| compound | space group | system | functional | remark | result | experimental value |
|---|---|---|---|---|---|---|
| La₈Ir₂₄AuAl₁₅ | Cmm2 | - | r2SCAN meta-GGA | - | calculated bandgap 0.00 eV | - |
| B19 WIr | Pmma | - | RPA on RPBE's orbitals, for r2SCAN's lowest face | - | RPA surface energy 3.17 J/m² | - |
| MgCd3O4 | P-43m | - | r2SCAN meta-GGA | - | r2SCAN-calculated ε_inf 4.86 | - |
| (112̄1)-oriented Mg₂In surface | P6̄2m | - | r2SCAN meta-GGA | - | surface energy γ 0.62 J/m² | - |
| Ge4Te3S | Pmn21 | - | HSE06 hybrid DFT | - | formation energy -0.05 eV/atom | - |
| Mo₂IrB₂ | Pnnm | - | r2SCAN meta-GGA | - | G 156 GPa; elastic modulus (E) 405 GPa | - |
| Ge3Si | P-4m2 | start: r²SCAN | G₀W₀@r2SCAN | - | lowest direct r2SCAN+G0W0 bandgap 1.28 eV; difference between the direct and fundamental band gaps (G0W0 from r2SCAN) 0.25 eV | - |
| 2H-GaAs | - | - | r2SCAN meta-GGA | - | mass density 5.28 g/cm3; E_hull (compound itself excluded from the hull) 11 meV per atom; E_coh 3.30 eV/atom | GaAs (F-43m): density 5.32 g/cm³ (semi-insulating), cohesive energy 155.5 kcal/mol (atomization energy per formula unit) |
| Sr₂Ti₃O₈ | C2/m | - | r2SCAN meta-GGA | - | volume per atom 13.3 Å³/atom | - |
| pyroxene-type FeGeO₃ | - | - | r2SCAN+U | - | volume per atom 11.5 Å³/atom | volume 11.41 Å³/atom (diffraction) |
| ordered MgTe₀.₅Se₀.₀₆₂₅S₀.₄₃₇₅ | I4̄ | - | HSEsol | - | calculated bandgap 3.30 eV | - |
| (001)-oriented Te₂O₃F₂ surface | P1̄ | - | r2SCAN+D4 | - | valence band maximum below the vacuum level 7.54 eV | - |
| Hf₇Ir(P₂O₇)₈ | P1 | - | r2SCAN meta-GGA | the magnetic order is undecided | largest local moment 0.47 μ_B; Js 0.01 T; energy by which FM order is favored over the best competing order 0.0 meV per magnetic atom | - |
| Ca₃PdSb₂ | Pnma | - | the study of doping limits (r2SCAN+rVV10, against HSE06's band edges) | - | n-type Fermi-level pinning position below the conduction band edge -0.67 eV; lowest Fermi level attainable by p-type doping, referenced to the VBM -0.73 eV; min(n-type doping limit below CBM, p-type doping limit above VBM) -0.73 eV | - |
| (210)-oriented CsCl-type ZrRh surface | - | - | r2SCAN meta-GGA | - | surface energy γ 1.75 J/m² | - |
| (100)-oriented BaHoAgS₃ surface | C2/m | - | r2SCAN+rVV10 | - | surface energy γ 0.59 J/m² | - |